Calculated properties

Experimentally, Fe (Im-3m) has a Debye temperature of 460 K (calorimetric, fit at T near theta/2). PBE gives hcp Fe (remark: doubtful) a Debye temperature from elastic constants of 681.7 K. In the lab, ZrOS (P213) shows a volume of 15.40 Å³/atom (diffraction). PBE predicts that tetragonal ZrOS (P4/nmm) has a cell volume per atom of 14 Å^3/atom.